Computed values

Q: What does HSE06 give for the (100) surface of Ba2HgSbBi (#36) (t_film = 4.9 Å)?
A: The calculated smallest direct gap is 1.379 eV.

Task: estimate the r2SCAN result for the (010) surface of Al4PAsSb2 (#8) (t_film = 10.4 Å).
Answer: calculated smallest direct gap 1.163 eV

Q: What does HSE06 give for Y5ScN6 (C2/m)?
A: The calculated smallest direct gap is 1.576 eV.

Q: What does r2SCAN+rVV10 give for the (001) surface of PdNi4S8 (F-43m) (4.7 Å film) (remark: doubtful: the gap is so narrow that the bands may be crossed or inverted)?
A: The calculated smallest direct gap is 0.174 eV.

Task: estimate the PBEsol result for the (010) surface of InAl2B2As5 (Cm) (3.8 Å film).
Answer: calculated smallest direct gap 1.534 eV

Q: What does MS0 give for the (001) surface of SiO2 (#14) (t_film = 4.1 Å)?
A: The calculated smallest direct gap is 6.301 eV.
In the lab, bulk SiO2 (P42/mnm) shows an optical gap of 8.75 eV (single crystal, 290 K, optical absorption threshold).

Q: What does PBEsol give for the (100) surface of NaBGeO4 (#82) (t_film = 12.1 Å)?
A: The calculated smallest direct gap is 2.154 eV.

Q: What does HSE06 give for K2SCl4Br2 (#87)?
A: The calculated smallest direct gap is 2.948 eV.

Q: What does PBEsol give for the Ta-Mn-Fe-Sn compound TaMnFeSn (#216)?
A: The calculated smallest direct gap is 0.173 eV.

Task: estimate the HISS result for the cadmium zinc oxide Cd4ZnO5 (#160).
Answer: calculated smallest direct gap 1.828 eV and directionally averaged hole effective mass (harmonic mean) 0.754 m_e
In the lab, Cd0.8Zn0.2O (alloy, Fm-3m) shows an optical gap of 2.52 eV (film, Optical gap).

Task: estimate the HSE06 result for InGa4NAs4 (#8).
Answer: calculated smallest direct gap 0.184 eV

Task: estimate the HSE03 result for the (100) surface of Rb4OBr2 (#139) (t_film = 13.5 Å).
Answer: calculated smallest direct gap 1.363 eV

Q: What does HSE06 give for a (110)-oriented film of gallium nitride GaN (≈8 Å thick, Ga → Al substitution at the outermost Ga sites) (remark: doubtful)?
A: The calculated smallest direct gap is 1.052 eV.

Task: estimate the PBEsol result for the (010) surface of Ge2Sb2SeTe4 (Cm) (8.9 Å film) (remark: doubtful: the gap is so narrow that the bands may be crossed or inverted).
Answer: calculated smallest direct gap 0.093 eV
Experiment gives Ge2Sb2SeTe4 (alloy, R-3m) a band gap of 0.59 eV (film, FTIR reflectance and ellipsometry).

Task: estimate the HSE06 result for a (11-20)-oriented film of Sr2AsI (thickness ≈ 9 Å, indices referred to the ordered cell).
Answer: calculated smallest direct gap 1.710 eV

Q: What does r2SCAN+D4 give for the (101) surface of BaIn2Te4 (P4/nbm) (10.9 Å film)?
A: The calculated smallest direct gap is 1.361 eV.

Task: estimate the r2SCAN+rVV10 result for the (11-20) surface of GaAl3PSb3 (#160) (t_film = 10.6 Å).
Answer: calculated smallest direct gap 1.124 eV

Task: estimate the HISS result for the indium gallium aluminum phosphide InGa2Al2P5 (#8).
Answer: calculated smallest direct gap 2.885 eV and directionally averaged hole effective mass (harmonic mean) 0.316 m_e

Q: What does HSE06 give for the cesium indium bromide CsInBr3 (#2)?
A: The calculated smallest direct gap is 3.717 eV.

Q: What does HSE12s give for the (11-20) surface of GaB3N3P (#156) (t_film = 7.2 Å)?
A: The calculated smallest direct gap is 1.553 eV.

Q: What does HSEsol give for the (100) surface of alpha-V2O5 (t_film = 8.8 Å)?
A: The calculated smallest direct gap is 3.067 eV.
When bulk V2O5 (Pmmn) is measured, the smallest direct gap is 2.3 eV (powder, diffuse reflectance).

Q: What does HISS give for a 2D sheet of HfSn3S5Se3 (#6) (2 ML)?
A: The calculated smallest direct gap is 1.902 eV and the directionally averaged hole effective mass (harmonic mean) is 0.316 m_e.

Task: estimate the HSE12s+SOC result for the (010) surface of GaAl2P2Sb (#8) (t_film = 8.0 Å).
Answer: calculated smallest direct gap 1.875 eV

Q: What does HSE12 give for the (100) surface of potassium lithium zinc telluride KLiZnTe2 (#12) (t_film = 6.0 Å)?
A: The calculated smallest direct gap is 2.552 eV.